First-principles data

When In₂PI [R3m] is calculated with rev-vdW-DF2, the computed minimum direct energy gap is 1.175 eV.
We ran DFT-r2SCAN on C14 HfAl₂ [P6₃/mmc] (+3% biaxial strain in the (0001) plane) (remark: doubtful: the average over energy may be far from the value at the Fermi level itself, and can even change the other way) and found that its DOS near E_F (about ±0.4 eV) is 0.363 states/eV per atom.
When Th₂Ag [I4/mcm] is calculated with DFT (LDA) (remark: doubtful), the DOS near E_F (about ±0.2 eV) is 1.333 states/eV per atom.
We ran SevenNet-l3i5 (machine-learned potential) on PdAu₃ [C2/m] (+1.6% biaxial strain in the (100) plane) and found that its V/N is 17.6 Å3/atom.
We ran DFT-PBEsol on Ta₄WHfC₆ [P3m1] (remark: doubtful: it includes the strain energy of another functional's geometry) and found that its enthalpy of formation is -0.59 eV per atom.
When YLuTa₂O₈ [P2] (-2.4% biaxial strain in the (010) plane) is calculated with MACE-MPA-0+D3(BJ) (machine-learned potential), the V/N is 11.9 Å3/atom.
When titanium orthosilicate [F4̄3m] (on the lattice of SnSiO4) is calculated with DFT-HSE06, the computed minimum direct energy gap is 5.529 eV.
When TlAsGe₂N₄ [I4̄] (at 2 GPa) is calculated with DFT-PBEsol, the relative change in volume ΔV/V_0 is -1.767 %.
We ran DFT-PBEsol on HfWCSi [R3m] (-2% biaxial strain in the (0001) plane) and found that its length of lattice vector a is 3.130 Å, its unit-cell parameter c is 19.50 Å, its crystallographic density D_x is 12.12 g/cm^3, its average nearest-neighbour interatomic distance is 2.270 Å, its min. W–1NN distance is 2.118 Å and its maximum first-shell bond length around tungsten is 2.118 Å.
We ran DFT-PBE on WVS₂Se₂ [P3m1] (on the lattice of WMoS2Se2) and found that its magnetization M is 0.14 μB per atom.
When ScNbN2Br2 [P-6m2] is calculated with MACE-MPA-0 (machine-learned potential), the enthalpy of formation is -0.82 eV per atom.
We ran rev-vdW-DF2 on Sn₄ZnS₅ [I4/mmm] (at 1.5 GPa) and found that its V/N is 23.0 Å3/atom.
When TiNbAl₂ [R3̄m] (on the lattice of TiCoAl2) is calculated with DFT-PBE, the ρλ figure of merit for basal-plane transport is 8.915 10⁻¹⁶ Ω m² and the ρλ figure of merit for c-axis transport is 10.35 10⁻¹⁶ Ω m².
We ran revPBE on SbGaN₂ [P3m1] (remark: doubtful: it relaxed to a cell whose proportions differ from the given one's by over 8%) and found that its computed band gap is 0.30 eV.
In the lab, NaFeF3 (Pnma) shows an ordered moment of 4.242 μB (for Fe, powder neutron diffraction). When NaFeF3 [Cmcm] (spins alternating (001) planes) is calculated with DFT-r2SCAN, the maximum local spin moment is 3.616 μB.
We ran DFT-HSE06 on a sheet of HfSeTe and found that its computed band gap is 0.67 eV.
We ran DFT-r2SCAN on In2NP [P3m1] and found that its DOS near E_F (about ±0.2 eV) is 0.101 states/eV per atom.
We ran DFT-PBEsol on NbSiCSn [Pmm2] and found that its V/N is 16.6 Å3/atom.
When Ba₂SrTi₃O₉ [Cmmm] (at 8 GPa) is calculated with CHGNet 0.3.0 (machine-learned potential), the V/N is 12.3 Å3/atom.
When AgCu2Ge [F-43m] (at 6 GPa) is calculated with DFT-r2SCAN, the V/N is 13.6 Å3/atom.
We ran DFT (LDA) on ordered W₀.₅Mo₀.₅Ge₀.₅Si₁.₅ [P4mm] and found that its DOS near E_F (about ±0.2 eV) is 0.100 states/eV per atom.
When ZrTaNbN₃ [C2/c] (+0.5% uniaxial strain along [001]) is calculated with CHGNet 0.3.0 (machine-learned potential), the energy relative to the unstrained structure is 0.066 meV/atom and the longitudinal stress in uniaxial tension (+) or compression (−) is 0.335 GPa.
In experiments on unstrained LaC2 (CaC2 type, I4/mmm), the density is 5290 kg/m³. In experiments on unstrained LaC2 (body-centred tetragonal, I4/mmm), a = 3.94, c = 6.572 Å. We ran DFT-PBEsol on tetragonal LaC2 [I4/mmm] (+1.6% uniaxial strain along [001]) and found that its length of lattice vector a is 3.882 Å, its unit-cell parameter c is 6.633 Å, its crystallographic density D_x is 5.413 g/cm^3, its average nearest-neighbour interatomic distance is 1.755 Å, its min. C–1NN distance is 1.298 Å and its maximum first-shell bond length around carbon is 1.298 Å.
We ran DFT-PBEsol on silver(II) fluoride [P4₂/mnm] and found that its DOS near E_F (about ±0.2 eV) is 0.607 states/eV per atom.
We ran rev-vdW-DF2 on Ge₂BiGaS₅ [P3m1] (at 3 GPa) and found that its relative change in volume ΔV/V_0 is -5.553 %.
We ran PET-MAD-S 1.6+D3(BJ) (machine-learned potential) on a 2D form of Sb₂SeTe₂ (+0.5% biaxial strain in its plane) and found that its energy relative to the unstrained structure is 0.383 meV/atom and its avg. in-plane σ_2D (tension > 0) is 0.393 N/m.
We ran PET-OMAD-S (machine-learned potential) on BaPtZnGa [R3m] and found that its G_VRH is 20.37 GPa, its modulus of elasticity (Hill average) is 54.47 GPa, its elastic modulus C11 is 118.2 GPa, its elastic modulus C12 is 64.45 GPa, its elastic modulus C13 is 20.84 GPa and its elastic modulus C33 is 78.83 GPa.
When rock salt cesium bromide is calculated with PBE+D3(BJ)+SOC, the effective mass of electrons is 0.39 m0.
We ran rVV10 on ScB3P4 [Amm2] and found that its enthalpy of formation is 0.20 eV per atom.
When ordered W₀.₆₂₅Mo₀.₃₇₅ [R32] is calculated with DFT (LDA), the V/N is 15.6 Å3/atom.
We ran MACE-MPA-0 (machine-learned potential) on Ag2HgO2 [I4/mmm] and found that its elastic modulus C44 is 10.70 GPa.
We ran DFT-PBE on iron vanadate [Cmcm] (on the lattice of FePO4) and found that its average nearest-neighbour interatomic distance is 1.743 Å and its average nearest-neighbor distance at the 4-coordinate V site is 1.717 Å.